Calculated properties

NiSb2 (Pnnm, orthorhombic) by PBE => lattice constant a 5.235 Å, lattice constant b 6.365 Å, lattice constant c 3.887 Å [experimental value: a = 5.184, b = 6.318, c = 3.481 Å (diffraction, on the paper's own axes)]
Ag2S (Cmcm, orthorhombic), substitutional zinc impurity at the silver site (Zn_Ag) (3-fold site), 1 in every 16 substituted by PBEsol => lattice constant a 4.718 Å, lattice constant b 6.765 Å, lattice constant c 7.073 Å, mean distance from the doped site to its 3 nearest neighbours 2.347 Å, change in volume per atom -2.960 %
wurtzite AlN, substitutional phosphorus impurity at the nitrogen site (P_N), 1 in every 18 substituted by PBE => lattice constant a 3.169 Å, lattice constant c 5.091 Å, mean distance from the doped site to its 4 nearest neighbours 2.212 Å, change in volume per atom 4.140 %
Cu2In2S3Se (C2, monoclinic), substitutional mercury impurity at the indium site (Hg_In), dopant: Hg, 25% by PBEsol => lattice constant a 12.43 Å, lattice constant b 5.555 Å, lattice constant c 5.550 Å, mean distance from the doped site to its 4 nearest neighbours 2.555 Å, change in volume per atom -0.242 %
A15 V3Ge (Pm-3n, cubic), substitutional gallium impurity at the germanium site (Ga_Ge), 1 in every 8 substituted by r²SCAN => lattice constant a 4.739 Å, mean distance from the doped site to its 12 nearest neighbours 2.663 Å, change in volume per atom 0.185 %
TiSiO4 (F-43m) by PBEsol => lattice constant a 7.904 Å
SnGe2SiO8 (C2, monoclinic) by PBEsol => lattice constant a 7.041 Å, lattice constant b 7.015 Å, lattice constant c 7.415 Å
ThRh2Si2 (I4/mmm, tetragonal) by r²SCAN => lattice constant a 4.107 Å, lattice constant c 10.11 Å